Pca2₁ Hf<sub>0.5</sub>Zr<sub>0.5</sub>O<sub>2</sub> with 6.25% Ti on the cation sites, (001) film, biaxial strain ε = +3%, one quasi-random cation arrangement in a Hf<sub>15</sub>Zr<sub>15</sub>Ti<sub>2</sub>O<sub>64</sub> cell; GGA-PBEsol (remark: not checked against measurements); a-axis length 5.391 Å; b 5.164 Å; c lattice parameter 4.970 Å
wurtzite AlN with Ca on 12.5% of the cation sites and compensating vacancies on 4.17% of the N sites, stress-free, one quasi-random Al42Ca6N46 cell; HSE06 (remark: not checked against measurements); a-axis length 3.180 Å; c lattice parameter 5.009 Å
zinc blende Al0.67Sc0.33N with Zn on 18.8% of the cation sites and compensating vacancies on 6.25% of the N sites, stress-free, one quasi-random Al23Sc16Zn9N45 cell; LDA (remark: not checked against measurements); a-axis length 4.556 Å
BaSn<sub>3</sub> (P6<sub>3</sub>/mmc); r²SCAN; unit cell dimension a 7.370 Å; unit-cell parameter c 5.527 Å [observed: a = 7.242, c = 5.487 Å (hexagonal, single crystal, 300 K, single-crystal X-ray diffraction)]